* Al₂PtHf₆ (P6̄2m): r2SCAN meta-GGA lattice parameter along the a axis 7.902 angstrom, lattice parameter c 3.335 angstrom, ρ_calc 12.15 g/cm3, average nearest-neighbor distance ⟨d_NN⟩ 2.825 angstrom, shortest Al nearest-neighbour distance 2.932 angstrom, longest Al bond length in the first coordination shell 2.936 angstrom; vs measured: a = 7.905, c = 3.344 Å (polycrystal, X-ray powder diffraction)
* In₂NaBr₃ (Immm), Immm configuration: HSE06 hybrid DFT lattice parameter along the a axis 4.436 angstrom, lattice parameter b 6.482 angstrom, lattice parameter c 14.20 angstrom, ρ_calc 4.005 g/cm3, average nearest-neighbor distance ⟨d_NN⟩ 3.122 angstrom
* K2MgCoH6 (P-3m1), at 5 GPa: r2SCAN meta-GGA lattice parameter along the a axis 5.400 angstrom, lattice parameter c 4.668 angstrom, ρ_calc 2.359 g/cm3, average nearest-neighbor distance ⟨d_NN⟩ 1.845 angstrom, shortest K nearest-neighbour distance 2.629 angstrom, longest K bond length in the first coordination shell 2.712 angstrom
* Al₅TaTi₄ (P4/mmm), ε_biax = -1.6% in the (001) plane: r2SCAN meta-GGA lattice parameter along the a axis 2.767 angstrom, lattice parameter c 20.74 angstrom, ρ_calc 5.304 g/cm3, average nearest-neighbor distance ⟨d_NN⟩ 2.767 angstrom, shortest Ta nearest-neighbour distance 2.767 angstrom, longest Ta bond length in the first coordination shell 2.884 angstrom
* Cr3PtN (P-4m2): GGA-PBEsol lattice parameter along the a axis 3.796 angstrom, lattice parameter c 3.839 angstrom, ρ_calc 10.96 g/cm3, average nearest-neighbor distance ⟨d_NN⟩ 2.049 angstrom
* In3Ga5Se5S3 (P3m1), at 1 GPa: HSE06+D3 lattice parameter along the a axis 3.774 angstrom, lattice parameter c 32.02 angstrom, ρ_calc 4.979 g/cm3, average nearest-neighbor distance ⟨d_NN⟩ 2.469 angstrom, shortest S nearest-neighbour distance 2.383 angstrom, longest S bond length in the first coordination shell 2.489 angstrom
* GaIrCaSrO₆ (Cm), +1% uniaxial deformation along [001]: r2SCAN meta-GGA lattice parameter along the a axis 9.493 angstrom, lattice parameter b 5.458 angstrom, lattice parameter c 5.604 angstrom, ρ_calc 6.862 g/cm3, average nearest-neighbor distance ⟨d_NN⟩ 2.057 angstrom, shortest Sr nearest-neighbour distance 2.441 angstrom
* epsilon carbide (Fe₃C): GGA-PBEsol lattice parameter along the a axis 4.581 angstrom, lattice parameter c 4.256 angstrom, ρ_calc 7.708 g/cm3, average nearest-neighbor distance ⟨d_NN⟩ 1.889 angstrom, shortest Fe nearest-neighbour distance 1.889 angstrom, longest Fe bond length in the first coordination shell 1.889 angstrom; vs measured: a = 4.77, c = 4.35 Å (ε); Fe3C (Pnma): density = 7694 kg/m³, or 7.694 g/cm³ (298 K)
* TiHf2TaSi4 (Pmmm), -0.75% uniaxial strain along [100]: r2SCAN meta-GGA lattice parameter along the a axis 3.693 angstrom, lattice parameter b 4.622 angstrom, lattice parameter c 7.573 angstrom, ρ_calc 8.968 g/cm3, average nearest-neighbor distance ⟨d_NN⟩ 2.619 angstrom, shortest Hf nearest-neighbour distance 2.686 angstrom
* Na8Mo2N4SO3 (P1), at 5 GPa: r2SCAN meta-GGA lattice parameter along the a axis 5.978 angstrom, lattice parameter b 5.954 angstrom, lattice parameter c 8.401 angstrom, ρ_calc 3.230 g/cm3, average nearest-neighbor distance ⟨d_NN⟩ 2.043 angstrom, shortest O nearest-neighbour distance 1.854 angstrom
* ordered SnSSe₀.₂₅Te₀.₇₅ (P3m1), ε_biax = -1% in the (0001) plane: r2SCAN+D3(BJ) lattice parameter along the a axis 3.800 angstrom, lattice parameter c 25.46 angstrom, ρ_calc 5.553 g/cm3, average nearest-neighbor distance ⟨d_NN⟩ 2.700 angstrom, shortest Sn nearest-neighbour distance 2.606 angstrom, longest Sn bond length in the first coordination shell 2.893 angstrom
* RuRe₃ (Imm2): r2SCAN meta-GGA lattice parameter along the a axis 2.739 angstrom, lattice parameter b 8.795 angstrom, lattice parameter c 4.782 angstrom, ρ_calc 19.02 g/cm3, average nearest-neighbor distance ⟨d_NN⟩ 2.689 angstrom, shortest Re nearest-neighbour distance 2.686 angstrom
* Al₅NiMn₄ (P4/mmm): r2SCAN meta-GGA lattice parameter along the a axis 2.737 angstrom, lattice parameter c 17.46 angstrom, ρ_calc 5.248 g/cm3, average nearest-neighbor distance ⟨d_NN⟩ 2.589 angstrom, shortest Al nearest-neighbour distance 2.479 angstrom, longest Al bond length in the first coordination shell 2.737 angstrom
* CoPt3Al12 (P4/mmm), -2.25% biaxial strain in the (001) plane: r2SCAN meta-GGA lattice parameter along the a axis 3.773 angstrom, lattice parameter c 15.68 angstrom, ρ_calc 7.198 g/cm3, average nearest-neighbor distance ⟨d_NN⟩ 2.655 angstrom, shortest Pt nearest-neighbour distance 2.668 angstrom, longest Pt bond length in the first coordination shell 2.798 angstrom
* C₁₆H₁₂O₂S₉ (P1̄): rVV10 lattice parameter along the a axis 6.467 angstrom, lattice parameter b 9.929 angstrom, lattice parameter c 16.11 angstrom, ρ_calc 1.781 g/cm3, average nearest-neighbor distance ⟨d_NN⟩ 1.310 angstrom; vs measured: a = 6.556, b = 9.963, c = 16.133 Å (single crystal, 150 K, single-crystal X-ray diffraction, on the paper's own axes)
* OsO4 (I-42m), at 2 GPa: HSE06+D3 lattice parameter along the a axis 4.365 angstrom, lattice parameter c 7.943 angstrom, ρ_calc 5.580 g/cm3, average nearest-neighbor distance ⟨d_NN⟩ 1.700 angstrom, shortest O nearest-neighbour distance 1.700 angstrom, longest O bond length in the first coordination shell 1.700 angstrom; vs measured: OsO4 (monoclinic, C2/c) at ambient pressure: density = 4.906 g/cm³ (295 K)
* Al₂Ni₃Co (Pmmm), magnetic configuration: parallel: GGA-PBEsol lattice parameter along the a axis 2.666 angstrom, lattice parameter b 3.269 angstrom, lattice parameter c 7.777 angstrom, ρ_calc 7.079 g/cm3, average nearest-neighbor distance ⟨d_NN⟩ 2.463 angstrom
* Y2CuAgSe4 (Pm), -2.4% biaxial strain in the (001) plane: r2SCAN meta-GGA lattice parameter along the a axis 6.441 angstrom, lattice parameter b 4.050 angstrom, lattice parameter c 7.365 angstrom, ρ_calc 5.749 g/cm3, average nearest-neighbor distance ⟨d_NN⟩ 2.548 angstrom, shortest Ag nearest-neighbour distance 2.549 angstrom
* PbSb2O6 (P-31m): GGA-PBEsol lattice parameter along the a axis 5.334 angstrom, lattice parameter c 5.366 angstrom, ρ_calc 6.866 g/cm3, average nearest-neighbor distance ⟨d_NN⟩ 2.070 angstrom, shortest Pb nearest-neighbour distance 2.555 angstrom, longest Pb bond length in the first coordination shell 2.555 angstrom; vs measured: a = 5.295, c = 5.372 Å (diffraction)
* AlGa₂N₂Sb (P6₃mc), at 1.5 GPa: r2SCAN+D3(BJ) lattice parameter along the a axis 3.131 angstrom, lattice parameter c 22.26 angstrom, ρ_calc 5.556 g/cm3, average nearest-neighbor distance ⟨d_NN⟩ 2.041 angstrom, shortest Ga nearest-neighbour distance 1.930 angstrom, longest Ga bond length in the first coordination shell 1.938 angstrom
* AlIn₅N₃As₃ (P3m1): r2SCAN meta-GGA lattice parameter along the a axis 3.858 angstrom, lattice parameter c 19.12 angstrom, ρ_calc 5.845 g/cm3, average nearest-neighbor distance ⟨d_NN⟩ 2.249 angstrom, shortest N nearest-neighbour distance 1.881 angstrom, longest N bond length in the first coordination shell 2.300 angstrom
* hexagonal NiMg₂ (P6₂22): r2SCAN meta-GGA lattice parameter along the a axis 5.146 angstrom, lattice parameter c 13.06 angstrom, ρ_calc 3.569 g/cm3, average nearest-neighbor distance ⟨d_NN⟩ 2.618 angstrom, smallest separation between any nickel atom and another atom 2.573 angstrom; vs measured: a = 5.216, c = 13.2 Å, density = 3.46 g/cm³ (NiMg2 type)
* HoSeH (P6̄m2): GGA-PBEsol (remark: not the ground state) lattice parameter along the a axis 3.773 angstrom, lattice parameter c 3.835 angstrom, ρ_calc 8.602 g/cm3, average nearest-neighbor distance ⟨d_NN⟩ 2.420 angstrom; vs measured: a = 3.816 Å
* α-quartz germanium dioxide, +0.75% uniaxial deformation along [11̄00]: HSE06 hybrid DFT lattice parameter along the a axis 5.093 angstrom, lattice parameter c 5.687 angstrom, ρ_calc 4.100 g/cm3, average nearest-neighbor distance ⟨d_NN⟩ 1.736 angstrom, shortest Ge nearest-neighbour distance 1.736 angstrom, longest Ge bond length in the first coordination shell 1.742 angstrom; vs measured: unstrained GeO2 (trigonal, C8 type, P3121): a = 4.972, c = 5.684 Å; unstrained GeO2 (α-quartz type, P3121): density = 4.228 g/cm³ (298 K)
* CoFePBr (Pmm2): r2SCAN+rVV10 lattice parameter along the a axis 3.594 angstrom, lattice parameter b 3.666 angstrom, lattice parameter c 5.224 angstrom, ρ_calc 5.444 g/cm3, average nearest-neighbor distance ⟨d_NN⟩ 2.188 angstrom
* Mn₄Pt₃ (R3), at 5 GPa: GGA-PBEsol (remark: not the ground state; doubtful: the cells may be in different spin or electronic states, so their differences needn't come from the stated change) lattice parameter along the a axis 6.967 angstrom, lattice parameter c 6.587 angstrom, ρ_calc 14.48 g/cm3, average nearest-neighbor distance ⟨d_NN⟩ 2.592 angstrom, shortest Pt nearest-neighbour distance 2.586 angstrom, longest Pt bond length in the first coordination shell 2.756 angstrom
* GaInS₃ (Cmc2₁), ε_biax = +2.4% in the (010) plane: r2SCAN+D3(BJ) lattice parameter along the a axis 3.853 angstrom, lattice parameter b 18.85 angstrom, lattice parameter c 6.301 angstrom, ρ_calc 4.074 g/cm3, average nearest-neighbor distance ⟨d_NN⟩ 2.347 angstrom, shortest S nearest-neighbour distance 2.253 angstrom; vs measured: GaInS3 (Cmc21): a = 3.811, b = 19.06, c = 6.194 Å (on the paper's own axes)
* Co₂Fe₅ (C2/m), +1.5% uniaxial deformation along [010]: GGA-PBEsol lattice parameter along the a axis 8.810 angstrom, lattice parameter b 2.841 angstrom, lattice parameter c 6.241 angstrom, ρ_calc 8.532 g/cm3, average nearest-neighbor distance ⟨d_NN⟩ 2.423 angstrom, shortest Fe nearest-neighbour distance 2.423 angstrom
* dicobalt carbide (Pnnm): r2SCAN meta-GGA lattice parameter along the a axis 4.323 angstrom, lattice parameter b 4.327 angstrom, lattice parameter c 2.860 angstrom, ρ_calc 8.064 g/cm3, average nearest-neighbor distance ⟨d_NN⟩ 1.886 angstrom, shortest C nearest-neighbour distance 1.886 angstrom; vs measured: a = 4.465 Å (powder, on the paper's own axes), density = 7.76 g/cm³
* monoclinic lanthanum tantalate (P2₁/c): r2SCAN meta-GGA lattice parameter along the a axis 7.676 angstrom, lattice parameter b 5.576 angstrom, lattice parameter c 7.818 angstrom, ρ_calc 7.771 g/cm3, average nearest-neighbor distance ⟨d_NN⟩ 2.032 angstrom, lattice parameter β (conventional cell) 101.3 degrees; vs measured: a = 7.63, b = 5.579, c = 7.822 Å (monoclinic P21/c, ceramic, 303 K, powder diffraction, on the paper's own axes)
* Cu2CrS4 (I-42m): r2SCAN+rVV10 lattice parameter along the a axis 5.218 angstrom, lattice parameter c 9.917 angstrom, ρ_calc 3.780 g/cm3, average nearest-neighbor distance ⟨d_NN⟩ 2.164 angstrom
* Ga₄Ca₂Na (Immm), ε_biax = -0.75% in the (100) plane: r2SCAN meta-GGA lattice parameter along the a axis 3.992 angstrom, lattice parameter b 4.352 angstrom, lattice parameter c 19.08 angstrom, ρ_calc 3.827 g/cm3, average nearest-neighbor distance ⟨d_NN⟩ 2.779 angstrom, shortest Ca nearest-neighbour distance 3.093 angstrom